Within LDA, tetragonal Al₄PAsSb₂ (P4̄m2, #115) is found to have a formation energy of -0.28 eV per atom.

InNiSn (P4/nmm) was studied in PBEsol, where its elastic stiffness constant C33 equals 197.8 GPa, its elastic stiffness constant C44 equals 38.55 GPa, its ħω_p (directional average) equals 5.486 eV, its ab-plane unscreened plasma frequency equals 5.885 eV, its Drude plasma energy ħω_p along the c axis equals 4.585 eV and its direction-averaged ρλ equals 13.04 10⁻¹⁶ Ω m².

tetragonal PdIn₂ (I4/mcm, #140) was studied in optB88-vdW (remark: doubtful), where its average DOS within approximately ±0.2 eV of the Fermi level equals 0.378 states/eV per atom.

cubic Ti₃Ag (Pm3̄n, #223) (under biaxial strain of -3% in the (001) plane) was studied in PET-OMat-S (machine-learned potential), where its softest optical mode frequency at q = 0 (negative if unstable) equals 109.5 cm⁻¹.

Within PBEsol, rhombohedral Pd₃SnSe₅ (R3, #146) (remark: doubtful) is found to have a unit cell dimension c of 14.23 angstrom.

rhombohedral ScSnSbTe₄ (R3m, #160) (ε = +2% along [0001], all other strain components zero) was studied in r2SCAN+rVV10, where its energy difference ΔE with respect to the unstrained lattice equals 1.865 meV atom⁻¹ and its uniaxial normal stress (compression negative) equals 0.891 GPa.

Within HSE06, tetragonal MgAg₂SnTe₄ (I4̄2m, #121) is found to have a calculated lowest direct bandgap of 0.813 eV.

Within WC, orthorhombic KLi₂Bi (Pmmn, #59) is found to have a formation energy of -0.53 eV per atom.

Within SevenNet-0 (machine-learned potential), L12 TiIr₃ (Pm3̄m, #221) (under biaxial strain of +2% in the (001) plane) (remark: without LO-TO splitting) is found to have a highest-frequency Γ mode without LO–TO splitting of 167 cm⁻¹.

monoclinic RbPbSbBr₂Cl₄ (C2, #5) was studied in PET-MAD-S 1.6 (machine-learned potential), where its formation energy equals -1.36 eV per atom.

Within r2SCAN+D3(BJ)-ATM, tetragonal SrInAlSe₄ (P4/nbm, #125) is found to have an average high-frequency dielectric constant of 5.537, a static refractive index n(0) averaged over directions of 2.353 and an optical birefringence (extraordinary minus ordinary) of 0.283.

tetragonal Ga₅P₂As₃ (I4̄m2, #119) was studied in r2SCAN (remark: without LO-TO splitting), where its highest-frequency Γ mode without LO–TO splitting equals 364 cm⁻¹.

tetragonal Ba₂TlVO₆ (I4/m, #87) (in the Ba₂TlNbO₆ lattice) was studied in r2SCAN0+SOC (remark: doubtful), where its calculated E_g equals 3.20 eV.

KCoTe2 (R3m) was studied in r2SCAN, where its effective mass of electrons equals 0.35 m₀.

Within HSE06, CdZn6S7 (R3m) is found to have a calculated E_g of 2.76 eV.

Within SCAN+rVV10, MgSc2O4 (R3m) is found to have a mean atomic volume of 11.8 Å^3/atom.

Within HSEsol, cubic HfAuGa (F4̄3m, #216) is found to have a calculated E_g of 0.83 eV.

Within r2SCAN, AgAl3 (P21/m) is found to have an electron-phonon coupling strength λ of 0.394 and an electron mean free path (EMFP) at room temperature of 14.58 nm.

Within OFR2, tetragonal SrPb₂Bi (P4/mmm, #123) is found to have a mean Fermi velocity ⟨v_F⟩ of 6.168 10⁵ m/s.

Within SG4, orthorhombic KTiF₅ (Immm, #71) (remark: doubtful: it includes the strain energy of another functional's geometry) is found to have a formation energy of -3.24 eV per atom.

NbVRh4Sn2 (Cmmm) was studied in rSCAN (remark: not the ground state; doubtful: it includes the strain energy of another functional's geometry), where its formation energy equals -0.51 eV per atom.

Within PBEsol, MgBeSn2P2As2 (P1) (+3% biaxial strain in the (001) plane) is found to have a softest optical mode frequency at q = 0 (negative if unstable) of 76.12 cm⁻¹.

Within SG4, Cs3RbNa2Sb2 (P3m1) is found to have an effective mass of electrons of 0.14 m₀.

SrLaPd2Sb2 (P-3m1) was studied in PBEsol, where its softest optical mode frequency at q = 0 (negative if unstable) equals 26.40 cm⁻¹.

trigonal Zn₄SSe₃ (P3m1, #156) (at p = 4.5 GPa) was studied in Stillinger-Weber (force field), where its mean atomic volume equals 20.9 Å^3/atom.

Within PBEsol+SOC, LiGaS2 (P-4m2) is found to have an effective mass of electrons of 0.24 m₀.

AlLa (Pm-3m) was studied in r2SCAN-L, where its calculated E_g equals 0.00 eV. In the lab, AlLa (Cmcm) shows a band gap of 0 eV (a metal, no gap).

trigonal ScGaAlN₃ (P3m1, #156) (-1% [11̄00] uniaxial strain) was studied in PBEsol, where its energy difference ΔE with respect to the unstrained lattice equals 1.230 meV atom⁻¹ and its uniaxial normal stress (compression negative) equals -3.970 GPa.

Within r2SCAN+D4, Cs6OTe2 (P-3m1) (remark: doubtful) is found to have a directionally averaged hole effective mass (harmonic mean) of 1.678 m₀.

Within HSE06, triclinic BaCuAgSnS₃Se (P1, #1) is found to have a mean nearest-neighbour (NN) distance of copper for a coordination number of 5 of 2.727 angstrom.

Within HSE06, BeSnPAs (I212121) is found to have a calculated E_g of 1.38 eV.

Within PBEsol, monoclinic Cd₂Zn₄SOTe₄ (C2, #5) is found to have an isotropic shear modulus μ (Hill approximation) of 19.85 GPa, an E_VRH of 53.34 GPa, an ω_max(Γ) of the simulation cell of 368.2 cm⁻¹, a CdZn₂STe₂–CdZn₂OTe₂ mixing energy (Imm2 endmembers as reference) of -2.162 meV atom⁻¹, a Poisson's ratio (Voigt–Reuss–Hill average) of 0.343 and a longitudinal acoustic velocity (polycrystalline average) of 3.780 km s⁻¹.